DFT results

formula & space group & system & functional & remark & result & lab value \\
\hline
S & Pbam & - & WC & - & computed band gap 0.00 eV & S (Fddd): band gap 2.6 eV (300 K) \\
TlGaSeTe & - & sheet & HSE06 hybrid DFT & doubtful & electron affinity 4.56 eV & - \\
MoSnTe$_{4}$ & P3m1, trigonal & - & rev-vdW-DF2 & - & density of states within about 0.2 eV of the Fermi level 0.638 states/eV per atom & - \\
LaIr$_{3}$ & R-3m, rhombohedral & +1% uniaxial strain along [1-100] & DFT (PBEsol) & doubtful: the cells may differ in a second way, such as a distortion that only some of them made, so their differences needn't come from the stated change & density of states within about 0.4 eV of the Fermi level 0.888 states/eV per atom; energy relative to the unstrained cell -0.608 meV/atom; uniaxial stress, positive in tension 1.087 GPa & - \\
rock-salt LaAs & Fm-3m, cubic & - & PET-OMat-S (machine-learned potential) & - & volume 29.7 Å³/atom & volume 28.72 Å³/atom (diffraction) \\
LaZn2 & Imma & +1.6% biaxial strain in the (001) plane, other dimensions held & AM05 & - & density of states within about 0.2 eV of the Fermi level 0.845 states/eV per atom & - \\
Sb2V2P3Cl3 & Pmm2 & at 1 GPa & AM05 & - & net magnetic moment 0.37 μB/atom & - \\
TlTiOSe & Pmm2, orthorhombic & - & DFT (PBEsol) & - & volume 22.2 Å³/atom & - \\